Computed values

Task: estimate the mBEEF result for Cd5ZnTeS3Se2 (Cm) (remark: doubtful: it includes the strain energy of another functional's geometry).
Answer: formation energy from the elements -0.67 eV/atom

Q: What does HSE06 hybrid DFT give for Ir2PdIn2Ga (I4mm)?
A: The formation energy from the elements is -0.45 eV/atom.

Q: What does WC+SOC give for trigonal Sr₂NH (strontium nitride hydride) (P-3m1) (keeping the Ba₂NH lattice)?
A: The calculated electronic band gap is 1.47 eV.

Task: estimate the DD-r2SCANH result for trigonal LaYO₃ (lanthanum yttrium oxide) (P-3m1).
Answer: calculated min. direct gap 6.266 eV

Task: estimate the r2SCAN+rVV10 result for trigonal Zr₃S₂Te₄ (P3m1).
Answer: bulk elastic modulus 30 GPa

Task: estimate the WC result for tetragonal SnInAu₂ (I-4m2) (keeping the Au₂PdSn lattice).
Answer: near-Fermi-level density of states (DOS, window half-width ≈ 0.2 eV) 0.337 states/eV per atom and mean carrier speed at the Fermi energy 10.71 10⁵ m/s

Task: estimate the HSE06 hybrid DFT result for SnGe13 (I-4m2) (remark: doubtful: it includes the strain energy of another functional's geometry).
Answer: formation energy from the elements 0.02 eV/atom

Task: estimate the r2SCAN meta-GGA result for monoclinic YHOSe (P2₁/m) (-4.5% equibiaxial strain in (001), other strain components zero).
Answer: lowest q = 0 optical phonon frequency ν_opt (minus sign if imaginary) 98.36 cm-1

Task: estimate the r2SCAN meta-GGA result for SnSiO4 (Cmmm) (-1.5% biaxial strain in the (001) plane).
Answer: strain energy per atom 7.097 meV atom⁻¹ and average in-plane normal stress (+ tensile, − compressive) -7.384 GPa

Q: What does DFT (PBEsol) give for scheelite-type silver perrhenate?
A: The average volume per atom is 13.5 Å³/atom.
Measurements on it find a volume of 14.18 Å³/atom (297 K, diffraction).

Task: estimate the HSE06 hybrid DFT result for LiMgBN2 (I-4m2).
Answer: calculated electronic band gap 3.86 eV

Q: What does r2SCAN meta-GGA give for rhombohedral GaCdSbS (R3m)?
A: The a-axis length is 4.258 Å, the c lattice constant is 20.75 Å, the mass density is 5.136 g/cc, the mean nearest-neighbor separation is 2.476 Å and the average nearest-neighbor distance around Ga (CN = 4) is 2.546 Å.

Q: What does DFT (PBEsol) give for WMoRhAg (Pmmm)?
A: The Poisson's ratio (Voigt–Reuss–Hill average) is 0.324, the longitudinal acoustic velocity (polycrystalline average) is 5.415 km/s, the transverse elastic wave velocity in the polycrystal is 2.761 km/s and the θD from elastic constants is 373.6 K.

Task: estimate the DFT-LDA result for cubic Y₄CaBaO₈ (F-43m) (remark: doubtful: it includes the strain energy of another functional's geometry).
Answer: formation energy from the elements -3.70 eV/atom

Q: What does DFT (PBEsol) give for SrZrO3 (Pnma) (+6.75% shear strain between [010] and [100])?
A: The lowest q = 0 optical phonon frequency ν_opt (minus sign if imaginary) is 80.48 cm-1, the orientationally averaged electronic relative permittivity εr,∞ is 4.686 and the isotropically averaged refractive index n(λ → ∞) is 2.165.

Task: estimate the r2SCAN meta-GGA result for tetragonal W₂TaZrGe₂ (P4mm) (keeping the ZrTaV₂Ge₂ lattice).
Answer: near-Fermi-level density of states (DOS, window half-width ≈ 0.2 eV) 0.479 states/eV per atom

Q: What does PET-OMat-S (machine-learned potential) give for tetragonal Cu₂LaGeSi (I4mm)?
A: The single-crystal elastic constant C44 is 69.02 GPa, the Poisson's ratio (Voigt–Reuss–Hill average) is 0.246, the longitudinal acoustic velocity (polycrystalline average) is 5.119 km/s, the transverse elastic wave velocity in the polycrystal is 2.971 km/s and the θD from elastic constants is 376.7 K.

Task: estimate the r2SCAN+D3(BJ) result for monoclinic ZrTeS₄ (P2/m).
Answer: formation energy from the elements -0.94 eV/atom

Q: What does HISS+SOC give for monoclinic Sr₆S₅Se (C2/m)?
A: The calculated min. direct gap is 4.115 eV.

Task: estimate the HSE06 hybrid DFT result for rhombohedral AlInN₂ (R3m).
Answer: average volume per atom 12.9 Å³/atom

Task: estimate the MS1 result for orthorhombic Zn₂SrO₃ (Immm) (-1.5% biaxial strain parallel to (001)).
Answer: average volume per atom 12.4 Å³/atom

Q: What does DFT (PBEsol) give for tetragonal Al₂MgSe₄ (I-42m)?
A: The me* is 0.18 mₑ.

Task: estimate the MS2 result for tetragonal CaRbCsCl₄ (I4mm) (+1.2% biaxial strain parallel to (001)).
Answer: calculated electronic band gap 5.60 eV

Task: estimate the DFT (PBEsol) result for tetragonal KRbO (P4₂/mmc).
Answer: me* 0.36 mₑ